Calculated properties

formula & symmetry & system & functional & volume [A^3/atom] & measured \\
\hline
C$_{28}$H$_{20}$F$_4$N$_6$ & #11 & under 1.5 GPa & rVV10 & 9 & C28H20F4N6 (P21/m) at ambient pressure: volume = 10.30 Å³/atom (200 K, diffraction) \\
NbSnTiS$_6$ & #163 & - & r²SCAN+rVV10 & 21 & - \\
scheelite-type CaMoO4 & I41/a & at 8 GPa & PET-OMat-S (machine-learned potential) & 12 & CaMoO4 (I41/a) at ambient pressure: volume = 12.98 Å³/atom (diffraction) \\
HgAg$_2$SiS$_3$Te & #8 & - & PET-OMAD-S (machine-learned potential) & 23 & - \\
Co$_3$Mn$_2$Si & #65 & (001) in-plane biaxial strain of -3% & SevenNet-0 (machine-learned potential) & 11 & - \\
AsPTe$_2$S$_4$ & #1 & - & GGA-PBEsol & 28 & - \\
Zr$_2$GeC MAX phase & - & - & r2SCAN meta-GGA & 17 & - \\
FeAl & Pm-3m & +1% uniaxial strain along [110] & MEAM (force field) & 12 & unstrained FeAl (Pm-3m): volume = 12.32 Å³/atom (diffraction) \\